Calculated properties

Task: estimate the WC result for ZnGeH6 (R-3).
Answer: volume per atom 10.5 Å3/atom

Q: What does rVV10 give for TiZr$_2$S$_2$Se$_4$ (P3m1) (0.5 GPa)?
A: The volume per atom is 23.5 Å3/atom.

Task: estimate the HSE06 result for ordered Na$_{0.5}$Li$_{0.5}$TaO$_3$ (R3) (R3-type order, 23% pairs of dissimilar atoms).
Answer: volume per atom 12.7 Å3/atom

Task: estimate the r2SCAN result for SrAg$_5$ (F$\bar{4}$3m).
Answer: volume per atom 20.9 Å3/atom
When SrAg5 (P6/mmm) is measured, the volume is 21.29 Å³/atom (diffraction).

Q: What does MACE-MPA-0 (machine-learned potential) give for Ni$_3$Ag$_2$Cu$_2$ (C2/m)?
A: The volume per atom is 13.4 Å3/atom.

Task: estimate the r2SCAN result for SnPb2O4 (Pmc21).
Answer: volume per atom 18.3 Å3/atom

Task: estimate the HSE06 result for Sr2In (P-62m).
Answer: volume per atom 40.8 Å3/atom

Q: What does HSE06 give for epsilon-FeSi (uniaxial [110] strain of +3%)?
A: The volume per atom is 10.7 Å3/atom.

Task: estimate the r2SCAN result for Sc$_4$NiPt$_2$Pd (R$\bar{3}$m).
Answer: volume per atom 17.3 Å3/atom

Q: What does PET-OMAD-S (machine-learned potential) give for Nb$_3$Au$_2$ (I4/mmm) (ε$_{biax}$ = -1% in the (001) plane)?
A: The volume per atom is 17.1 Å3/atom.
Measurements on unstrained Nb3Au2 (I4/mmm) find a volume of 17.34 Å³/atom (diffraction).

Q: What does r2SCAN give for CaRu$_2$S$_5$O (Cm) (uniaxial [100] strain of +2%)?
A: The volume per atom is 16.8 Å3/atom.

Q: What does PBEsol give for La4Ni8AgPdSb6 (I-42m)?
A: The volume per atom is 19.0 Å3/atom.

Q: What does rev-vdW-DF2 give for InSb3S2Te4 (Pm)?
A: The volume per atom is 29.9 Å3/atom.

Task: estimate the r2SCAN result for CaCdZnSi$_2$ (I$\bar{4}$m2).
Answer: volume per atom 19.8 Å3/atom

Q: What does PBEsol give for MoNbAs$_3$ (C2/m) (ε$_{biax}$ = -1.6% in the (100) plane)?
A: The volume per atom is 17.3 Å3/atom.

Task: estimate the rev-vdW-DF2 result for ZrSe$_2$O$_6$ (P$\bar{3}$m1) (ε$_{biax}$ = +1.5% in the (0001) plane).
Answer: volume per atom 16.2 Å3/atom

Q: What does LDA give for ordered NbW$_{0.5}$Mo$_{0.5}$ (P4/mmm)?
A: The volume per atom is 16.0 Å3/atom.

Task: estimate the PBEsol result for PbSiCSn (Pmm2).
Answer: volume per atom 21.1 Å3/atom

Task: estimate the r2SCAN result for SrAuZnAs$_2$ (I$\bar{4}$m2).
Answer: volume per atom 21.8 Å3/atom

Task: estimate the r²SCAN+D3(BJ) result for ReMoS2Se2 (R3m).
Answer: volume per atom 19.0 Å3/atom

Q: What does PBEsol give for Ga$_4$B$_3$P$_7$ (Imm2)?
A: The volume per atom is 16.0 Å3/atom.

Q: What does r²SCAN+rVV10 give for Ta$_2$MoSe$_4$Te$_2$ (P3m1) (ε$_{biax}$ = +1.5% in the (0001) plane)?
A: The volume per atom is 24.7 Å3/atom.

Q: What does r2SCAN give for NbSbO$_5$ (P4/nmm)?
A: The volume per atom is 14.2 Å3/atom.

Task: estimate the MACE-MPA-0+D3(BJ) (machine-learned potential) result for AgGaSeSO8 (Cm).
Answer: volume per atom 13.3 Å3/atom